Computed values

crystal & space group & case & lab value & method & remark & magnetic moment [μB per atom] \\
\hline
Bi$_{2}$Mn$_{6}$P & P$\bar{6}$2m & (0001)-layered antiferromagnetic order & - & PBEsol & - & 0.4 \\
Mn$_{3}$Nb$_{2}$V & P6$_{3}$/mmc & ferromagnetic alignment & - & r²SCAN & doubtful & 0.7 \\
Co2Ga2Se5 & P-3m1 & at 1.5 GPa & - & HISS & - & 0.2 \\
LaMoO$_{4}$ & I4$_{1}$/amd & - & - & PBEsol+U & - & 0.2 \\
Fe$_{2}$Ni$_{3}$Pd$_{3}$ & Pm & biaxial ε$_{∥}$ = +1.5%, (001) plane & - & PBEsol & - & 1.1 \\
Co$_{9}$CuTiW & R3m & +1.5% uniaxial deformation along [1$\bar{1}$00], cell otherwise fixed & - & PBEsol & - & 0.8 \\
Fe$_{3}$N & P$\bar{6}$m2 & - & Fe3N (P6322): saturation moment per atom = 1.5 μB (spontaneous magnetisation) & LDA & - & 0.6 \\
AlMnNb & P6$_{3}$/mmc & in the unit cell of NbMnGa & - & LDA & - & 0.6 \\
Br$_{5}$Rb$_{2}$V & I4mm & -2.4% uniaxial deformation along [001], cell otherwise fixed & - & r²SCAN & - & 0.2 \\
Fe$_{2}$Ni$_{2}$Pt$_{3}$ & C2/m & - & - & PBEsol & - & 1.1 \\
Se$_{6}$Ti$_{2}$V & C2/m & - & - & TASK & - & 0.2 \\
RhCoNi2Ag2 & Cm & - & - & HSE06 & - & 0.8 \\
NiO & R$\bar{3}$m & +1.5% [1$\bar{1}$00] uniaxial strain & - & HSE06 & - & 0.0 \\
Ni$_{7}$Pb & P$\bar{6}$m2 & - & - & PBEsol+SOC & - & 0.3 \\
Cs$_{2}$I$_{6}$LiV & P$\bar{3}$m1 & - & - & MS0 & - & 0.2 \\
Fe3Au5 & P2/m & - & - & PBEsol & not the ground state & 0.0 \\